Crystal; Space group; Case; Theory; Remark; Highest zone-center phonon [cm-1]; lab value
zircon-type GdVO₄; -; -; HSE06; without LO-TO splitting; 929; highest zone-centre phonon = 884 cm⁻¹ (Raman)
rhombohedral B₄NP₂As; No. 160; -; PBEsol; without LO-TO splitting; 976; -
ScSbFe2O6; R3; on the lattice of ScSbNi2O6; PET-OMat-S (machine-learned potential); without LO-TO splitting; 706; -
monoclinic Na₂In₂TeSe₃; No. 5; on the lattice of Ag2In2TeSe3; HSE06; without LO-TO splitting; 238; -
CaMgS2; P4/mmm; -; PBEsol; without LO-TO splitting; 320; -
orthorhombic Sr₂HfO₄; No. 55; +3% biaxial strain in the (001) plane; HSE06; without LO-TO splitting; 616; -
rhombohedral Sr₂CuO₂I; No. 166; -; PET-OMAD-S (machine-learned potential); without LO-TO splitting; 641; -
orthorhombic ordered Sn₃Te₀.₅Se₁.₅; No. 38; -; r2SCAN+rVV10; without LO-TO splitting; 163; -
tetragonal MgMnNi₄Au₂N₂; No. 139; -3% biaxial strain in the (100) plane; r2SCAN; "not the ground state; without LO-TO splitting"; 726; -
Hf4ZnSnN2; P-6m2; -; SevenNet-l3i5 (machine-learned potential); without LO-TO splitting; 461; -
monoclinic BiSbSe₃; No. 11; -; r2SCAN; without LO-TO splitting; 201; -
rhombohedral PbSnSSe; No. 160; at 1.5 GPa; r2SCAN; without LO-TO splitting; 192; -